DFT results

According to SevenNet-0 (machine-learned potential), TiCoAl (space group Cmcm, orthorhombic) (remark: without LO-TO splitting) has a highest optical phonon frequency at Γ of 328 1/cm.
According to GAM, Rh-site Pt (next to 6 Rh and 6 Sn) in Rh$_5$Sn$_3$ (space group Cmmm, orthorhombic) (1/20 substitution) has a density of states within about 0.4 eV of the Fermi energy of 0.564 states/eV per atom.
At the optB88-vdW level, a neutral Nb-site vacancy (next to 4 C and 2 N) in ZrNbCN (space group Pmm2, orthorhombic) (32-atom supercell, elemental reference states) (remark: doubtful: it includes the strain energy of another functional's geometry) shows an E$_f$ of 4.1 eV.
At the PET-MAD-S 1.6 (machine-learned potential) level, YPd2Sn (space group P63/mmc) shows a C$_{44}$ of 39.29 GPa, a Voigt-Reuss-Hill Poisson ratio ν$_{VRH}$ of 0.322, a longitudinal sound speed in the polycrystalline material of 4.319 km/s, a S-wave velocity of the polycrystalline material of 2.215 km/s and a θ$_D$ from elastic constants of 271.3 K. Experimentally, YPd2Sn (Fm-3m) has a Debye temperature of 165 K (calorimetric, specific heat).
According to r2SCAN, the Rb$_2$K$_2$CdP$_2$ (11$\bar{2}$0) surface (space group R$\bar{3}$m, rhombohedral) (film thickness 11.6 Å) has a CBM depth below vacuum of 1.8 eV.
At the r2SCAN+SOC level, Zn-site Ga in Pt$_9$CuZn$_2$ (space group P4/mmm, tetragonal) (1/8 substitution) shows a density of states within about 0.4 eV of the Fermi energy of 0.744 states/eV per atom.
According to HSE06, Pd-site Y in Pd$_2$In$_3$ (space group P$\bar{3}$m1, trigonal) (dopant: Y, 5.56%) has a density of states within about 0.4 eV of the Fermi energy of 0.269 states/eV per atom.
At the PBEsol level, the (100) surface of TiSi2C3 (space group Imm2) (9.4 Å film) shows a calculated direct band gap of 0.953 eV.
According to r2SCAN+D3(BJ)-ATM, the (100) surface of Y3CuO (space group Cmcm) (7.1 Å film) has a WF of 2.8 eV.
According to LDA, a 2D form of AsP$_3$ (space group Cm, monoclinic) (1-layer) (remark: doubtful: it includes the strain energy of another functional's geometry) has a formation energy per atom of 0.2 eV atom⁻¹.
According to optB86b-vdW, Sc-site Sb in ScZrS (space group P4/nmm, tetragonal) (1/8 substitution) (remark: doubtful: it includes the strain energy of another functional's geometry) has an energy of substitution of 1.8 eV.
According to PET-OMat-S (machine-learned potential), Ta15Sc2Nb13C15 (space group Cm) (close pair) has a pair interaction energy (negative = attractive) of 0.107 eV.